DFT results

* Cd3MgBa2Sb4 (C222): HSE06 hybrid DFT E_form -0.69 eV per atom
* GaHg3Sr (I4mm): DFT (PBEsol) atomic volume 24.6 Å³/atom
* HfSSe (P3m1): r2SCAN+D3(BJ) (remark: without LO-TO splitting) ω_max(Γ) 322 1/cm
* Ga3InAsSb3 (R3m): PET-OMat-S (machine-learned potential) bulk modulus 43 GPa
* D03 triiron aluminide, +2.4% biaxial strain parallel to (111): PET-OMat-S (machine-learned potential) (remark: without LO-TO splitting) ω_max(Γ) 353 1/cm
* InAu2Cu (P4/mmm): r2SCAN meta-GGA bulk modulus 128 GPa
* Al2AgNaS4 (I-4): HSE06 hybrid DFT lowest q = 0 optical phonon frequency ν_opt (minus sign if imaginary) 61.16 1/cm
* BeZnSi2As4 (I-4): B1WC calculated smallest direct gap 1.847 eV
* TlCs3F4 (R3m), -2% biaxial strain parallel to (0001): HSE06 hybrid DFT a 8.374 angstrom, c-axis lattice parameter 10.62 angstrom, ρ 5.247 g cm⁻³, ⟨dNN⟩ 2.708 angstrom, shortest Tl–neighbor distance in the first coordination shell 2.428 angstrom, maximum first-shell bond length around thallium 2.428 angstrom
* SnPd2Au (I-4m2), fixed AuAg2Sn cell: HSE06 hybrid DFT density of states within about 0.2 eV of the Fermi energy 0.387 states/eV per atom, ⟨vF⟩ 9.771 10⁵ m/s
* L12 GaFe3, [001]–[110] shear strain: +4.5%: DFT (PBEsol) density of states within about 0.2 eV of the Fermi energy 0.564 states/eV per atom, ⟨vF⟩ 2.593 10⁵ m/s, spin polarisation in the vicinity of the Fermi level -0.93 %, highest spin moment of any atom 2.339 Bohr magnetons, E_strained − E_unstrained 9.996 meV/atom, stress in shear 6.103 GPa; vs experimental value: unstrained GaFe3 (Fm-3m): ordered moment 1.7 μB (for Fe)
* Ru3Ti2Hf (P4/mmm): revTPSS density of states within about 0.2 eV of the Fermi energy 0.240 states/eV per atom
* SnCsO6I (P312): HSE06 hybrid DFT (remark: without LO-TO splitting) ω_max(Γ) 713 1/cm
* CuC4N2H4Cl2 (C2/m), at p = 6 GPa: PBEsol+SOC highest spin moment of any atom 0.506 Bohr magnetons, max. abs. orbital moment on a single atom 0.018 Bohr magnetons
* Cr6ZnSi (P4/mmm): DFT (PBEsol) (remark: doubtful) bulk modulus 142 GPa
* ZnHgPb2Te4 (Pmm2): HSE06 hybrid DFT calculated smallest direct gap 0.600 eV
* AgTi2 (I4/mmm): r2SCAN meta-GGA atomic volume 17.1 Å³/atom
* Cd7S5SeTe (R3m): DFT-LDA (remark: doubtful: it includes the strain energy of another functional's geometry) E_form -0.51 eV per atom
* ruthenium diselenide (Pnnm): HSE06 hybrid DFT atomic volume 18.0 Å³/atom; vs experimental value: RuSe2 (Pa-3): volume 17.42 Å³/atom (diffraction)
* AlInPAs (P3m1), at p = 3 GPa: PET-MAD-S 1.6 (machine-learned potential) orientation-averaged phonon thermal conductivity at room temperature 33.76 W m⁻¹ K⁻¹, lattice thermal conductivity perpendicular to the c axis at room temperature 36.43 W m⁻¹ K⁻¹, c-axis lattice thermal conductivity at room temperature 28.42 W m⁻¹ K⁻¹, directionally averaged lattice thermal conductivity at room temperature without isotope scattering 33.85 W m⁻¹ K⁻¹
* Ta3Si (I4/mmm), on the lattice of Zr3Si: DFT (PBEsol) bulk resistivity × MFP, basal plane 9.663 10⁻¹⁶ Ω m², ρλ along the c-axis 10.85 10⁻¹⁶ Ω m²
* pyrochlore V2Lu2O7, uniaxially strained by -1.2% along [110]: r2SCAN meta-GGA (remark: without LO-TO splitting) ω_max(Γ) 764 1/cm
* 1T-hafnium disulfide, +1.5% biaxial strain parallel to (0001): PET-OMat-S+D3(BJ) (machine-learned potential) E_strained − E_unstrained 4.944 meV/atom, mean in-plane stress σ∥ (positive = tensile) 2.439 GPa
* CdSnSb2 (I-42d), +2.4% biaxial strain in the (100) plane, other dimensions held: DFT (PBEsol) lowest q = 0 optical phonon frequency ν_opt (minus sign if imaginary) 36.29 1/cm